Computed values

In2ScYN4 (I-4m2, no. 119) / r2SCAN+rVV10 / electron band mass: 0.21 m_0
ordered Sc0.5In0.5N (P-4m2, no. 115), +1% equibiaxial strain in (001), other strain components zero / PBEsol / electron band mass: 0.26 m_0
zinc-blende AlAs, (111) in-plane biaxial strain of +1.6% / PBE / electron band mass: 0.33 m_0 [experiment: unstrained AlAs (F-43m): electron mass = 0.35 m_e (density-of-states, approximate)]
defect chalcopyrite CdGa2S4 (I-4), at 6 GPa / PBEsol / electron band mass: 0.23 m_0 [experiment: CdGa2S4 (I-4) at ambient pressure: electron mass = 0.19 m_e (single crystal, in the basal plane, 10 K, analysis of measured exciton spectra)]
wurtzite AlP (P63mc) / PBE / electron band mass: 0.33 m_0
2H-GaAgO2 (P63/mmc, no. 194) / PBEsol / electron band mass: 0.33 m_0
cubic ZnS, uniaxial [001] strain of +3% / LDA / electron band mass: 0.17 m_0 [experiment: unstrained ZnS (cubic, F-43m): electron mass = 0.34 m_e]
ordered Sc0.5Al0.5N (P3m1, no. 156), (0001) in-plane biaxial strain of -4.5% / LAK / electron band mass: 0.93 m_0
ordered KO3Br0.5Cl0.5 (R3m, no. 160) / PBEsol / electron band mass: 0.95 m_0
RbN3 (P4/mmm, no. 123) / r2SCAN / electron band mass: 0.64 m_0
Li2PtCl6 (Fm-3m) / WC / electron band mass: 0.50 m_0
normal spinel Mg2TiO4 (Fd-3m) / mBJ (remark: doubtful) / electron band mass: 4.34 m_0